Computed values

According to GGA-PBEsol, MoP2 (C2/m, No. 12) (at 6 GPa) (remark: without LO-TO splitting) has a top zone-centre optical mode of 506 cm⁻¹. According to GGA-PBEsol, Nb2W3Al (R-3m) (remark: without LO-TO splitting) has a top zone-centre optical mode of 486 cm⁻¹. At the r²SCAN level, RhNaCs2F6 (Fm-3m, No. 225) (remark: without LO-TO splitting) shows a top zone-centre optical mode of 510 cm⁻¹. At the GGA-PBEsol level, CsClF6 (R-3, No. 148) (-1.6% biaxial strain in the (0001) plane) (remark: without LO-TO splitting) shows a top zone-centre optical mode of 587 cm⁻¹. According to GGA-PBEsol, CaO (P6_3/mmc, No. 194) (remark: without LO-TO splitting) has a top zone-centre optical mode of 523 cm⁻¹. In experiments on CaO (Fm-3m), the highest zone-centre phonon is 311 cm⁻¹. At the PET-OMAD-S+D3(BJ) (machine-learned potential) level, InNa3I2Cl4 (P-1, No. 2) (remark: without LO-TO splitting) shows a top zone-centre optical mode of 255 cm⁻¹. According to SevenNet-l3i5 (machine-learned potential), Hf3C2N (I4/mmm) (remark: without LO-TO splitting) has a top zone-centre optical mode of 620 cm⁻¹. According to PET-MAD-S 1.6 (machine-learned potential), Pd2TiTa (P4mm, No. 99) (remark: without LO-TO splitting) has a top zone-centre optical mode of 253 cm⁻¹. At the MACE-MPA-0 (machine-learned potential) level, SrLaO4 (Cm) (remark: without LO-TO splitting) shows a top zone-centre optical mode of 958 cm⁻¹. According to r²SCAN, stannite Cu2CdSnS4 (I-42m) (remark: without LO-TO splitting) has a top zone-centre optical mode of 346 cm⁻¹. At the SevenNet-l3i5 (machine-learned potential) level, NaLaSeTe (R-3m, No. 166) (remark: without LO-TO splitting) shows a top zone-centre optical mode of 171 cm⁻¹. According to SevenNet-l3i5 (machine-learned potential), Ga3ScN3As (P3m1, No. 156) (remark: without LO-TO splitting) has a top zone-centre optical mode of 522 cm⁻¹. At the r²SCAN level, BeTe (F-43m, No. 216) (remark: without LO-TO splitting) shows a top zone-centre optical mode of 456 cm⁻¹. Experimentally, BeTe (F-43m) has a highest zone-centre phonon of 461 cm⁻¹ (film, Raman scattering). According to EAM (force field), AlAg3 (Imm2, No. 44) (remark: without LO-TO splitting) has a top zone-centre optical mode of 245 cm⁻¹. At the PET-MAD-S 1.6 (machine-learned potential) level, Pd2WTi3 (Cmmm, No. 65) (at 3 GPa) (remark: without LO-TO splitting) shows a top zone-centre optical mode of 274 cm⁻¹. According to SevenNet-0 (machine-learned potential), CuIn2O4 (P4/ncc, No. 130) (on the lattice of Bi2CuO4) (remark: without LO-TO splitting) has a top zone-centre optical mode of 468 cm⁻¹. At the PET-OMat-S (machine-learned potential) level, Ga6InP5As2 (R3m, No. 160) (-2.25% uniaxial strain along [11-20]) (remark: without LO-TO splitting) shows a top zone-centre optical mode of 365 cm⁻¹. According to HISS, VP4 (C2/c, No. 15) (remark: without LO-TO splitting) has a top zone-centre optical mode of 539 cm⁻¹. At the GGA-PBEsol level, Cu2PS4 (I-42m, No. 121) (-1.2% biaxial strain in the (001) plane) (remark: without LO-TO splitting) shows a top zone-centre optical mode of 503 cm⁻¹. At the GGA-PBEsol level, Ba2GaTaO6 (Fm-3m) (remark: without LO-TO splitting) shows a top zone-centre optical mode of 787 cm⁻¹. At the PBEsol+D3 level, Cs2MgPbSe4 (I-42m) (on the lattice of Cs2MgPbTe4) (remark: without LO-TO splitting) shows a top zone-centre optical mode of 254 cm⁻¹. At the HSE06+D3(BJ) level, sudovikovite (PtSe2) (+1.5% uniaxial strain along [11-20]) (remark: doubtful: it relaxed to a cell whose proportions differ from the given one's by over 8%; without LO-TO splitting) shows a top zone-centre optical mode of 240 cm⁻¹. At the r²SCAN level, Zn3Hg2S3Te2 (R3m, No. 160) (remark: without LO-TO splitting) shows a top zone-centre optical mode of 322 cm⁻¹. According to MACE-MPA-0 (machine-learned potential), chalcopyrite SnZnAs2 (I-42d, No. 122) (at 2 GPa) (remark: without LO-TO splitting) has a top zone-centre optical mode of 246 cm⁻¹. At the GGA-PBEsol level, AlGaPSb (I2_12_12_1, No. 24) (remark: without LO-TO splitting) shows a top zone-centre optical mode of 382 cm⁻¹. According to PET-MAD-S 1.6 (machine-learned potential), Mg3Cd3SeTe5 (P3m1) (remark: without LO-TO splitting) has a top zone-centre optical mode of 284 cm⁻¹. At the PET-MAD-S 1.6 (machine-learned potential) level, ZnCsI3 (Cmc2_1, No. 36) (remark: without LO-TO splitting) shows a top zone-centre optical mode of 200 cm⁻¹. At the r²SCAN level, WNb3O8 (Pm-3m, No. 221) (+2.4% uniaxial strain along [111]) (remark: without LO-TO splitting) shows a top zone-centre optical mode of 555 cm⁻¹. At the HSE level, RuPdSrGe2 (I-4m2, No. 119) (remark: without LO-TO splitting) shows a top zone-centre optical mode of 251 cm⁻¹. According to r²SCAN, GaInW2O8 (Imm2, No. 44) (at 1.5 GPa) (remark: without LO-TO splitting) has a top zone-centre optical mode of 779 cm⁻¹. According to MACE-MPA-0 (machine-learned potential), NbPtCu4 (F-43m) (+1.6% biaxial strain in the (110) plane) (remark: without LO-TO splitting) has a top zone-centre optical mode of 309 cm⁻¹. According to GGA-PBEsol, PbSiO3 (Pm-3m, No. 221) (-1.5% biaxial strain in the (001) plane) (remark: without LO-TO splitting) has a top zone-centre optical mode of 596 cm⁻¹.